Computed values

With LDA, we obtain for Au3SiF7 (Cm) (remark: doubtful: it includes the strain energy of another functional's geometry) a formation energy of -1.68 eV/atom.
With WC, we obtain for chalcopyrite MgSiP2 (I-42d) a calculated band gap of 1.18 eV. In the lab, it shows a band gap of 2.34 eV (chalcopyrite, UV-vis-NIR transmittance).
Calculations on Fe2CoIr6 (P-31m) with LDA (remark: doubtful: it includes the strain energy of another functional's geometry) yield an energy of mixing from FeIr2 and CoIr2 in the P-3m1 structure of -4.604 meV/atom.
Calculations on tetragonal IrMn2Ge (#123) with PET-OMat-S (machine-learned potential) yield an elastic constant C44 of 90.62 GPa, a Poisson's ratio (Hill average) of 0.285, a longitudinal speed of sound in a polycrystal of 4.504 km/s, a transverse speed of sound in a polycrystal of 2.470 km/s and an elastic Debye temperature of 345.1 K.
Calculations on chalcopyrite BeGeP2 with r2SCAN yield a volume of 17.5 Å³/atom.
With PET-OMAD-S (machine-learned potential), we obtain for Zn2Hf2BiSb (Imma) a shear modulus (Hill average) of 38.52 GPa, a Young's modulus (Hill average) of 99.42 GPa, a highest zone-centre vibration of the computed cell of 177.2 cm⁻¹, an energy of mixing from ZnHfBi and ZnHfSb in the P4/nmm structure of 4.197 meV/atom, a Poisson's ratio (Hill average) of 0.290 and a longitudinal speed of sound in a polycrystal of 3.491 km/s.
Calculations on tetragonal GaKPo2 (#140) with HISS yield a calculated band gap of 1.19 eV.
With PET-OMat-S (machine-learned potential), we obtain for monoclinic AlGa3PSb3 (#8) (+2% biaxial strain parallel to (010)) a volume of 28.3 Å³/atom.
With HSE06+D3, we obtain for InSCl (P3m1) a calculated smallest direct gap of 3.132 eV.
Calculations on trigonal ZnSe (#156) with vdW-DF-cx yield a volume of 23.4 Å³/atom. Experimentally, ZnSe (F-43m) has a volume of 22.55 Å³/atom (diffraction).
With MACE-MPA-0 (machine-learned potential), we obtain for Ca4AsSbO (I4mm) (+1.6% biaxial strain in the (100) plane) an energy relative to the unstrained cell of 3.703 meV/atom and a mean in-plane stress, positive in tension of 1.466 GPa.
With HSE06, we obtain for rhombohedral Pb4SSe2Te (#160) a lowest optical phonon at the zone centre (negative if imaginary) of 15.74 cm⁻¹.
With PBEsol+DMFT, we obtain for tetragonal CoFe2Ge (#123) (-0.5% biaxial strain parallel to (100)) a largest lasting moment of a d shell in the paramagnet of 1.974 μB and a largest instantaneous moment of a d shell of 2.409 μB.
Calculations on LaIrAu (P-6m2) with GAM (remark: doubtful: it relaxed to a cell whose proportions differ from the given one's by over 8%) yield a lowest optical phonon at the zone centre (negative if imaginary) of 63.59 cm⁻¹.
With PBEsol, we obtain for wolframite-type ScNbO4 (P2/c) (+2% uniaxial strain along [001]) a lowest optical phonon at the zone centre (negative if imaginary) of 132.4 cm⁻¹, a mean electronic relative permittivity of 5.494 and a long-wavelength refractive index (mean over directions) of 2.344.
With r2SCAN, we obtain for rhombohedral Tl3AsSe3 (#160) (pressure: 1.5 GPa) (remark: without LO-TO splitting) a highest zone-center phonon of 246 cm-1.
With r2SCAN+SOC, we obtain for rhombohedral SnAuCu (#166) a volume of 19.0 Å³/atom.
Calculations on monoclinic MoNbGe4 (#12) with r2SCAN yield a mean distance from the Nb site to its 10 nearest neighbours of 2.764 Å.
Calculations on orthorhombic In5NP3As (#44) (-2% strain applied along the [100] axis) with SevenNet-l3i5 (machine-learned potential) yield a volume of 24.2 Å³/atom.
Calculations on orthorhombic NiCo3V2 (#65) (pressure: 5 GPa) with PET-OMat-S (machine-learned potential) yield a volume of 11.0 Å³/atom.
Calculations on InGa3N4 (Amm2) with PBEsol yield a formation energy of -0.38 eV/atom.
With PBEsol, we obtain for trigonal Zn2Si (#164) a volume of 14.3 Å³/atom.
Calculations on orthorhombic Al2CuCo (#26) with PBEsol yield an elastic Debye temperature of 455.0 K.
Calculations on tetragonal Fe2MnTi3 (#123) (pressure: 4 GPa) with PET-OMat-S (machine-learned potential) (remark: without LO-TO splitting) yield a highest zone-center phonon of 370 cm-1.
With LDA, we obtain for monoclinic MgCsAs (#12) an electron effective mass of 0.10 m_e.
With PBEsol, we obtain for monoclinic RbK3Ge2As4 (#8) (remark: doubtful) a static dielectric constant of 12.5.
With HSE06, we obtain for CdHfN2 (P3m1) a formation energy of -0.83 eV/atom.
With RS-DDH, we obtain for tetragonal AlScN2 (#141) (pressure: 12 GPa) a calculated band gap of 1.86 eV.
Calculations on MoAu6Zn (P4/mmm) with HSE06 yield a density of states within about 0.2 eV of the Fermi level of 0.319 states/eV per atom, a spin polarisation near the Fermi level of -34.99 % and a largest spin moment on one atom of 3.159 μB.
With HSE06, we obtain for orthorhombic Rh2Lu2Sb (#71) (remark: doubtful: it includes the strain energy of another functional's geometry) a formation energy of -1.09 eV/atom.
With r2SCAN+SOC, we obtain for tetragonal CuKC2 (#123) a formation energy of 0.17 eV/atom.
Calculations on rhombohedral ZnCuLi3Hf (#160) with r2SCAN (remark: without LO-TO splitting) yield a highest zone-center phonon of 638 cm-1.